First-principles data

TiTa2NbN4 (space group P2/m)
functional: DFT (PBEsol)
volume: 10.2 Å³/atom

RuZrSr₂O₆ (space group P4/mmm)
functional: DFT-LDA
remark: doubtful
volume: 12.5 Å³/atom

24R-silicon carbide (space group R3m)
functional: vdW-DF-C09
volume: 10.6 Å³/atom
lab value: volume 10.37 Å³/atom (24-layer polytype, diffraction)

LuTlTe2 (space group I4/mcm)
functional: r2SCAN meta-GGA
volume: 35.7 Å³/atom

NiPd (space group R3̄m), (0001) in-plane biaxial strain of -0.75%
functional: DFT (PBE)
volume: 13.2 Å³/atom

ordered PbS₀.₅Se₀.₅ (space group P4̄m2)
functional: LAK
volume: 39.7 Å³/atom

niobium subcarbide (space group Fd3̄m)
functional: PET-OMat-S (machine-learned potential)
volume: 14.4 Å³/atom

Ti₂SrCaO₆ (space group P4mm)
functional: DFT (PBEsol)
volume: 11.7 Å³/atom

V₂NbTaO₈ (space group P1̄), opposite spins on successive (001) layers
functional: DFT (PBE)
volume: 11.2 Å³/atom

TaNbO5 (space group P1), P1 order with 33% unlike pairs
functional: DFT (PBE)
remark: doubtful: the cells may differ in a second way, such as a distortion that only some of them made, so their differences needn't come from the stated change
volume: 14.2 Å³/atom

MnCoO₃ (space group R3̄)
functional: MACE-MPA-0 (machine-learned potential)
remark: not the ground state
volume: 10.4 Å³/atom

cristobalite-type boron arsenate
functional: PET-OMat-S (machine-learned potential)
volume: 12.0 Å³/atom
lab value: volume 11.26 Å³/atom (diffraction)

Ta₂HfMg (space group Pmm2), at a pressure of 8 GPa
functional: PET-OMAD-S (machine-learned potential)
volume: 17.9 Å³/atom

AuI (space group P63mc)
functional: PET-OMAD-S (machine-learned potential)
volume: 32.4 Å³/atom
lab value: AuI (P42/ncm): volume 32.48 Å³/atom (diffraction)

Ge7C (space group P-43m)
functional: r2SCAN meta-GGA
volume: 19.8 Å³/atom

rock-salt zinc(II) oxide
functional: PBE+D3(BJ)
volume: 9.9 Å³/atom
lab value: ZnO (P63mc): volume 11.80 Å³/atom (diffraction)

ZnCo₁₀Fe₁₂B₆ (space group Fm3̄m)
functional: DFT (PBE)
volume: 10.1 Å³/atom

CuAg (space group P4/mmm), ε_[001] = -1.5%, uniaxial
functional: DFT (PBEsol)
volume: 14.0 Å³/atom

NbNO (space group I4₁md), ε_[110] = +2%, uniaxial
functional: PET-OMat-S (machine-learned potential)
volume: 13.7 Å³/atom
lab value: unstrained NbNO (P21/c): volume 10.65 Å³/atom (diffraction)

Ga₇As₆Sb (space group I4̄m2), (001) in-plane biaxial strain of +0.8%
functional: GFN1-xTB (tight binding)
volume: 25.0 Å³/atom

Ni₂FeTi₂Zr (space group P2₁/m)
functional: PET-OMAD-S (machine-learned potential)
volume: 14.0 Å³/atom

TaSbO5 (space group I4mm), at 10 GPa
functional: DFT (PBEsol)
volume: 17.2 Å³/atom

Ta₃CN₂ (space group Amm2), ε_[010] = +0.75%, uniaxial
functional: DFT (PBE)
volume: 11.7 Å³/atom

Mo₂WNbSe₈ (space group P3m1), (0001) in-plane biaxial strain of -1%
functional: GFN1-xTB (tight binding)
volume: 18.7 Å³/atom

ZrHf₂CN (space group R3m), (0001) in-plane biaxial strain of -0.5%
functional: PET-MAD-S 1.6 (machine-learned potential)
volume: 14.6 Å³/atom

SnZrBa₂O₆ (space group P4/mmm)
functional: PW91
volume: 15.0 Å³/atom

bcc iron
functional: WC
volume: 10.9 Å³/atom
lab value: volume 11.64 Å³/atom (10 K, diffraction)

Ta2O5 (space group Pmmn), +0.75% uniaxial strain along [010]
functional: DFT (PBE)
volume: 14.2 Å³/atom
lab value: unstrained Ta2O5 (Pmmm): volume 12.73 Å³/atom (diffraction)

Ti₂SrSnO₆ (space group P4mm)
functional: MACE-MPA-0 (machine-learned potential)
remark: doubtful: it relaxed to a cell whose proportions differ from the given one's by over 8%
volume: 13.6 Å³/atom

ordered W₀.₆Mo₀.₄ (space group C2/m)
functional: EAM (force field)
volume: 15.9 Å³/atom

TiSi₂O₆ (space group C2), (001) in-plane biaxial strain of -1.6%
functional: PET-MAD-S 1.6 (machine-learned potential)
volume: 14.0 Å³/atom

sodium azide (space group C2/m), at a pressure of 6 GPa
functional: PET-OMat-S (machine-learned potential)
volume: 12.2 Å³/atom